DFT results

Within PET-OMAD-S (machine-learned potential), Ti2Zr4N3 (space group Cm) is found to have a V/N of 14.3 A^3/atom.
KBaBO3 (space group C2/m) was studied in PBEsol, where its V/N equals 15.1 A^3/atom.
lanthanum(III) selenide (space group P-3m1) was studied in r²SCAN, where its V/N equals 30.4 A^3/atom.
OsGa2 (space group I4/mmm) was studied in PBEsol, where its V/N equals 14.0 A^3/atom.
Within PBEsol, Ba2AgO3 (space group Immm) is found to have a V/N of 17.6 A^3/atom.
Measurements on TiN (Fm-3m) find a volume of 9.51 Å³/atom (diffraction). rock-salt TiN (space group Fm-3m) was studied in MACE-MPA-0 (machine-learned potential), where its V/N equals 9.5 A^3/atom.
Mg4ZnCdS6 (space group C2/m) (under 5 GPa pressure) was studied in r²SCAN, where its V/N equals 16.9 A^3/atom.
Within r²SCAN, Ni2Ga2Al (space group P-3m1) (ε_biax = +0.5% in the (0001) plane) is found to have a V/N of 13.6 A^3/atom.
ordered Ge0.5Si0.5TiSb (space group P-4m2) was studied in WC, where its V/N equals 18.3 A^3/atom.
When PbO (P4/nmm) is measured, the volume is 19.83 Å³/atom (295 K, diffraction). lead(II) oxide (space group P6_3/mmc) was studied in B1WC, where its V/N equals 16.9 A^3/atom.
Ca2Mg3Pd (space group R-3m) was studied in WC, where its V/N equals 24.0 A^3/atom.
SnPt2S2Se4 (space group C2/m) was studied in SCAN+rVV10, where its V/N equals 22.1 A^3/atom.
In experiments on unstrained SeO2 (P42/mbc), the volume is 14.58 Å³/atom (139 K, diffraction). β-selenium dioxide (ε_biax = +1.6% in the (001) plane) was studied in r2SCAN+D3(BJ), where its V/N equals 14.4 A^3/atom.
Within LDA, NaZr2SbTe2 (space group R-3m) is found to have a V/N of 25.8 A^3/atom.
Within HSE06+D3, BFCl2 (space group Cmcm) (at 3 GPa) is found to have a V/N of 18.6 A^3/atom.
BeHg2ZnTe4 (space group R3m) (ε_biax = +1.2% in the (10-10) plane) was studied in PBEsol, where its V/N equals 30.0 A^3/atom.
Within MACE-MPA-0 (machine-learned potential), TiAgZnIn (space group Cmm2) is found to have a V/N of 17.7 A^3/atom.
Li2AgPSe4 (space group I-42m) was studied in PBEsol, where its V/N equals 22.6 A^3/atom.
Within optB86b-vdW, HfGaSe (space group P4/nmm) is found to have a V/N of 18.7 A^3/atom.
FeCo2Sn4 (space group I4/mmm) was studied in MACE-MPA-0 (machine-learned potential), where its V/N equals 17.7 A^3/atom.
Experiment gives PtSe2 (P-3m1) a volume of 20.18 Å³/atom (diffraction). Within rev-vdW-DF2, PtSe2 (space group C2/m) is found to have a V/N of 22.3 A^3/atom.
HfMo3 (space group P4/mmm) was studied in PET-OMAD-S (machine-learned potential), where its V/N equals 16.3 A^3/atom.
Ti3Fe2Zn (space group P4/mmm) was studied in MACE-MPA-0 (machine-learned potential), where its V/N equals 13.8 A^3/atom.
aluminum niobate (space group Cmmm) was studied in LDA, where its V/N equals 10.1 A^3/atom.
W2S (space group P4/nmm) was studied in rev-vdW-DF2, where its V/N equals 16.4 A^3/atom.
Within r²SCAN, ZrAuIn (space group Cmcm) is found to have a V/N of 20.4 A^3/atom.
Experimentally, unstrained PtGe (Pnma) has a volume of 16.14 Å³/atom (diffraction). MnP-type platinum monogermanide (ε_biax = -0.75% in the (100) plane) was studied in vdW-DF2, where its V/N equals 19.0 A^3/atom.
Within LDA, Cu2HgGeS2Te2 (space group C2) (ε_biax = -1% in the (010) plane) is found to have a V/N of 22.5 A^3/atom.
Within TM, BaMgAl (space group I4/mmm) is found to have a V/N of 30.8 A^3/atom.
NiTa (space group P4/nmm) was studied in LDA, where its V/N equals 13.8 A^3/atom.
Within r2SCAN+rVV10, W2CrSe4Te2 (space group P3m1) (remark: not the ground state; doubtful) is found to have a V/N of 22.4 A^3/atom.
Within MS1, ScRuCoP2 (space group I-4m2) is found to have a V/N of 13.6 A^3/atom.